We ran r²SCAN on BaPbTi2O6 (Fm-3m) and found that its calculated band gap is 2.21 eV.

When Cr3O7Sr (Pmmn) is calculated with PBE+U, the magnetic moment is 0.55 μB/atom.

Measurements on unstrained Ag2KPS4 (I-42m) find a volume of 22.56 Å³/atom (diffraction). When Ag2KPS4 (I-42m) (+2% isotropic strain within the (100) plane) is calculated with PBEsol, the volume is 22.3 Å³/atom.

When ordered W0.5Mo0.5N (P6_3/mmc) (+1.5% [0001] uniaxial strain) is calculated with PBEsol, the density of states within about 0.2 eV of the Fermi level is 0.375 states/eV per atom, the energy relative to the unstrained cell is 4.591 meV/atom and the uniaxial stress, positive in tension is 10.07 GPa.

When AsIn6P5 (C222) is calculated with PET-MAD-S 1.6 (machine-learned potential), the shear modulus (Hill average) is 28.68 GPa, the Young's modulus (Hill average) is 74.69 GPa, the Poisson's ratio (Hill average) is 0.302, the Vickers hardness (empirical estimate) is 4.330 GPa, the longitudinal speed of sound in a polycrystal is 4.562 km/s and the transverse speed of sound in a polycrystal is 2.429 km/s.

We ran PBEsol on InN5Sc3Y (Cm) ((010) biaxial strain, ε∥ = +2%, ε⊥ = 0) and found that its hole mass (harmonic mean over directions) is 0.522 m_e and its mean in-plane stress, positive in tension is 8.478 GPa.

When Cu4In3Sn (Pmm2) (+2.4% uniaxial strain along [001]) is calculated with r²SCAN, the longest distance from Sn to its first shell of neighbours is 2.821 Å and the mean transverse strain is -0.785 %.

We ran LDA on Bi2SbScTe6 (R3m) (remark: doubtful) and found that its electron effective mass is 0.33 m_e.